According to HISS, cubic perovskite BaFeO3 (ε_biax = +2.4% in the (111) plane) has a magnetic moment of 0.8 μB/atom. In experiments on unstrained BaFeO3 (cubic perovskite, Pm-3m), the saturation moment per atom is 0.7 μB (powder, in a saturating field, magnetisation). At the PBEsol+SOC level, Co1 Cr2 Mo1 (space group Fm-3m) (remark: doubtful) shows a magnetic moment of 0.7 μB/atom. According to SCAN, antiperovskite Fe3PdN has a magnetic moment of 1.8 μB/atom. According to SCAN+rVV10, NbCoGa2 (space group P4/mmm) (-3% uniaxial strain along [100], other dimensions held) has a magnetic moment of 0.2 μB/atom. At the PBEsol level, D03-ordered triiron aluminide (ε_biax = +2% in the (001) plane) shows a magnetic moment of 1.5 μB/atom. As measured, unstrained Fe3Al (Fm-3m) has a saturation moment per atom of 1.3 μB. At the PBEsol level, Ba2MnTeO6 (space group Fm-3m) (+1.5% biaxial strain in the (001) plane, other dimensions held) (remark: not the ground state) shows a magnetic moment of 0.5 μB/atom. According to r2SCAN+SOC, Ni3 Pb1 (space group Pm-3m) (at the lattice parameters of Pt3Pb) has a magnetic moment of 0.4 μB/atom. According to HSE12s, Heusler Co2FeSn has a magnetic moment of 1.7 μB/atom. As measured, Co2FeSn (Fm-3m) has a saturation moment per atom of 1.295 μB (film, 5 K, magnetometry). According to HSE06, GdPd2In (space group Fm-3m) (+2% biaxial strain in the (001) plane) has a magnetic moment of 1.8 μB/atom. According to r2SCAN, Mn1 Pb1 Ti1 (space group P6_3/mmc) (remark: doubtful) has a magnetic moment of 0.7 μB/atom. According to LDA, Co4 Ir1 Ta1 (space group F-43m) has a magnetic moment of 0.8 μB/atom. According to LDA, full-Heusler Co2FeAl (under uniaxial strain of +0.75% in the [111] direction) has a magnetic moment of 1.2 μB/atom. In the lab, unstrained Co2FeAl (Fm-3m) shows a saturation moment per atom of 1.35 μB (polycrystal, 4.2 K, SQUID magnetometry).